Computed values

Experimentally, HoCoO3 (Pnma) has a = 5.416, b = 7.375, c = 5.144 Å (diffraction, on the paper's own axes). r2SCAN+D3 gives perovskite holmium cobaltite a lattice constant a of 5.399 angstrom, a unit cell dimension b of 7.302 angstrom and a lattice parameter c of 5.074 angstrom.

As measured, GaAs (F-43m) has a Debye temperature of 344 K (cubic). HSEsol predicts that zinc-blende gallium arsenide (space group F-43m, #216) has a Debye temperature of 356 K.

MS2 gives tetragonal LLF an average volume per atom of 11 Å^3/atom.

As measured, Ta2AlC (P63/mmc) has a = 3.07, c = 13.8 Å (MAX phase). vdW-DF-cx gives Ta2AlC MAX phase (space group P63/mmc, #194) a lattice constant a of 3.073 angstrom and a lattice parameter c of 13.885 angstrom.